Simulation summary

compound; space group; case; functional; volume [Å3/atom]; experiment
InSc2Se; #160; -; mBEEF; 22.7; -
Cs3F6Ga; #139; -; SevenNet-l3i5+D3(BJ) (machine-learned potential); 21.7; Cs3F6Ga (Fm-3m): volume 21.08 Å³/atom (diffraction)
S2Se2Te2TiW2; #156; -; rev-vdW-DF2; 21.8; -
PdGaCl6; P-1; -; PBEsol; 20.9; -
HgPb3S4; #123; -; LDA; 24.1; -
CoNi3Si8; Cmmm; -; r2SCAN; 12.7; -
F6Mg3S2Si; #164; -; rev-vdW-DF2; 13.2; -
ramsdellite-type O2Ti; -; under uniaxial strain of +1.5% in the [010] direction; PET-OMAD-S (machine-learned potential); 11.4; unstrained O2Ti (Pnma): volume 11.43 Å³/atom (diffraction)
MgTiN2; P3m1; -; PBEsol; 10.8; -
AuPdSb2Yb2; #115; -; HSE06; 25.2; -
As4CaLaNi4; #123; -; r2SCAN; 16.9; -
InSbF6; C2/m; +3% uniaxial strain along [100]; PBEsol; 18.4; -
Ta3Zr2Fe2; C2/m; +2.4% biaxial strain in the (001) plane; HSE06; 17.7; -
Au2Rb2S5Se; #5; -; PBEsol; 26.7; -
Cs5AuCl4; C2/m; -; PET-OMAD-S+D3(BJ) (machine-learned potential); 39.2; -
TiZrN2; C2/m; -; PET-OMat-S (machine-learned potential); 10.9; -
cubic SZn; -; -; r2SCAN; 19.6; volume 19.84 Å³/atom (diffraction)
Cd3Mg3S4Se2; C2/m; -; HSE06; 19.9; -
AsB2N; #115; -; GFN1-xTB (tight binding); 9.3; -
geikielite (MgO3Ti); #148; under uniaxial strain of -4.5% in the [0001] direction; r2SCAN; 9.9; unstrained MgO3Ti (R-3): volume 10.25 Å³/atom (diffraction)
CrH6LiTl2; #164; -; MS2; 13.1; -
C4H5N3O2; #1; -; rVV10; 9.3; volume 9.69 Å³/atom (105 K, diffraction)
B20 FeSi; -; (110) in-plane biaxial strain of -3%; N12; 10.5; -
Sr4Zn; #139; -; r2SCAN; 44.7; -